Calculated properties

## 3R beta-CuCNS, +1% [112̄0] uniaxial strain
r²SCAN results
atomic volume: 17.0 Å³ per atom
lab value: unstrained CuCNS (Pbca): volume 16.53 Å³/atom (diffraction)